PBE predicts that TaVO₅ (space group P2/m) has a theoretical E_gap of 0.96 eV.
PBEsol gives the (100) surface of PbSnOF2 (space group Pmmn) (8.0 Å film) a theoretical E_gap of 2.61 eV.
HSEsol predicts that the (010) surface of B₃SbAs₂ (space group Imm2) (10.5 Å slab) has a theoretical E_gap of 0.67 eV.
HSE06@PBE gives the (11-20) surface of Ag2BrI (space group R3m) (8.9 Å film) a theoretical E_gap of 2.83 eV.
r2SCAN predicts that ScGaO3 (space group R3c) has a theoretical E_gap of 4.20 eV.
LAK gives a two-dimensional crystal of BiSb₃Se₃Te₃ (space group Pm) (1 monolayer) a theoretical E_gap of 1.01 eV.
PBEsol gives the (11-20) surface of BeTiCTe (space group R3m) (6.7 Å slab) (remark: doubtful: the cells may differ in a second way, such as a distortion that only some of them made, so their differences needn't come from the stated change) a theoretical E_gap of 0.90 eV.
GW (G₀W₀@PBE) gives InGa₂AlO₆ (space group R3) a theoretical E_gap of 4.81 eV.
PW91 gives a two-dimensional crystal of ZrSnS₄ (space group P2/m) (2 ML) (remark: doubtful: the gap is so narrow that the bands may be crossed or inverted) a theoretical E_gap of 0.13 eV.
WC predicts that alpha-alumina (space group R-3c) has a theoretical E_gap of 5.78 eV. Experimentally, Al2O3 (R-3c) has a band gap of 8.7 eV (hR10, ceramic, >99% purity).
PBE0@PBE predicts that GeSiN₂O (space group Cm) has a theoretical E_gap of 5.55 eV.
HSE06 gives the (010) surface of SnHfS₃ (space group Pnma) (5.5 Å slab) a theoretical E_gap of 2.39 eV.
HSE06 predicts that Zn₅S₃SeTe (space group Imm2) has a theoretical E_gap of 2.18 eV.
rev-vdW-DF2 predicts that a two-dimensional crystal of Ge₂SeS (space group Pmc2₁) (3 ML) has a theoretical E_gap of 0.93 eV. Experiment gives bulk Ge2SeS (alloy, Pnma) a band gap of 1.38 eV (polarised absorption and photoreflectance).
LDA predicts that the (110) surface of chalcopyrite silver gallium sulfide (5.9 Å slab) has a theoretical E_gap of 1.64 eV. When bulk AgGaS2 (I-42d) is measured, the band gap is 2.64 eV (300 K, direct, absorption).
rVV10 gives a two-dimensional crystal of GeSb₂Se₂Te₂ (space group R3m) (2 ML) a theoretical E_gap of 0.00 eV.